{"compound": "LiCu2Si", "space_group": "Fm-3m", "method": "RPBE", "lattice constant a [Å]": 5.825, "experiment": "a = 5.776 Å (diffraction)"}
{"compound": "Pca2₁ HfO2 with 3.12% Sr on cation sites, compensated by vacancies on 1.56% of O sites", "system": "(111) film at +2% biaxial strain, one quasi-random Hf31SrO63 cell", "method": "r2SCAN", "remark": "not checked against measurements", "lattice constant a [Å]": 5.308, "lattice constant b [Å]": 5.077, "lattice constant c [Å]": 5.115}
{"compound": "MgO:Be (rock salt, 2 Be_Mg in 16 f.u.)", "system": "one quasi-random cell, (001) film at +2% biaxial strain, space group P1, pseudocubic axes a ≤ b", "method": "PBEsol", "remark": "not checked against measurements", "lattice constant a [Å]": 4.268, "lattice constant b [Å]": 4.283, "lattice constant c [Å]": 4.132, "volume per formula unit [Å³]": 18.88, "largest deviation of a cell angle from 90° [degrees]": 0.6}
{"compound": "zinc blende GaN with Sr on 8.33% of the cation sites and Ti on 8.33% of the cation sites", "system": "stress-free, one quasi-random Ga40Sr4Ti4N48 cell", "method": "r2SCAN", "remark": "not checked against measurements", "lattice constant a [Å]": 4.590}
{"compound": "SrHfO3 in the perovskite structure with 1 Al and 1 F substituting for Hf and O, respectively, per 8 f.u.", "system": "lowest arrangement found, stress-free, space group P1, pseudocubic axes a ≤ b ≤ c", "method": "LDA", "remark": "not checked against measurements", "lattice constant a [Å]": 4.002, "lattice constant b [Å]": 4.005, "lattice constant c [Å]": 4.018, "volume per formula unit [Å³]": 64.39, "mean bond angle at the anions that join octahedra [degrees]": 157.6, "largest deviation of a cell angle from 90° [degrees]": 0.1}
{"compound": "Pca2₁ Hf0.5Zr0.5O2 with 18.8% Tm on cation sites, compensated by vacancies on 4.69% of O sites", "system": "stress-free, one quasi-random Hf13Zr13Tm6O61 cell", "method": "PBEsol", "remark": "not checked against measurements; the polar phase is strongly distorted", "lattice constant a [Å]": 5.234, "lattice constant b [Å]": 5.082, "lattice constant c [Å]": 5.123}
{"compound": "Ag5Ba", "space_group": "P6/mmm, no. 191", "method": "r2SCAN", "lattice constant a [Å]": 5.8593, "lattice constant c [Å]": 4.5797, "experiment": "a = 5.71, c = 4.64 Å (D2d)"}
{"compound": "wurtzite-type GaN containing Hf at 18.8% of cation sites and charge-balancing cation vacancies at 6.25% of cation sites", "system": "stress-free, one quasi-random Ga36Hf9N48 cell", "method": "LDA", "remark": "not checked against measurements", "lattice constant a [Å]": 3.237, "lattice constant c [Å]": 5.112}
{"compound": "wurtzite GaN with 8.33% In on the cation sublattice", "system": "(0001) film at +1% biaxial strain, one quasi-random Ga44In4N48 cell", "method": "PBEsol", "remark": "not checked against measurements", "lattice constant a [Å]": 3.244, "lattice constant c [Å]": 5.202}
{"compound": "wurtzite Al0.75Sc0.25N with Zn on 6.25% of the cation sites and compensating vacancies on 2.08% of the N sites", "system": "stress-free, one quasi-random Al33Sc12Zn3N47 cell", "method": "PBEsol", "remark": "not checked against measurements", "lattice constant a [Å]": 3.240, "lattice constant c [Å]": 5.028}
{"compound": "wurtzite AlN with 33.3% Dy on the cation sublattice", "system": "stress-free, one quasi-random Al32Dy16N48 cell", "method": "HSE06", "remark": "not checked against measurements", "lattice constant a [Å]": 3.349, "lattice constant c [Å]": 5.192}
{"compound": "sphalerite-structure GaN:Er (8.33 at.% of cations)", "system": "stress-free, one quasi-random Ga44Er4N48 cell", "method": "PBEsol", "remark": "not checked against measurements", "lattice constant a [Å]": 4.554}
{"compound": "Heusler AlNbRu2", "method": "r2SCAN", "lattice constant a [Å]": 6.154, "experiment": "a = 6.15 Å (295 K, powder X-ray diffraction)"}
{"compound": "Pca2₁ Hf0.5Zr0.5O2 with 3.12% Zn on cation sites, compensated by vacancies on 1.56% of O sites", "system": "stress-free, one quasi-random Zr16Hf15ZnO63 cell", "method": "LDA", "remark": "not checked against measurements", "lattice constant a [Å]": 5.190, "lattice constant b [Å]": 4.995, "lattice constant c [Å]": 5.027}
{"compound": "wurtzite GaN with Li on 2.08% of the cation sites and Si on 4.17% of the cation sites", "system": "stress-free, one quasi-random Ga45Si2LiN48 cell", "method": "PBEsol", "remark": "not checked against measurements", "lattice constant a [Å]": 3.173, "lattice constant c [Å]": 5.169}
{"compound": "wurtzite AlN alloyed with La at 25% of cation sites, with La filling contiguous (0001) planes in turn", "system": "stress-free, Al36La12N48 cell", "method": "PBEsol", "remark": "not checked against measurements", "lattice constant a [Å]": 3.266, "lattice constant c [Å]": 5.460}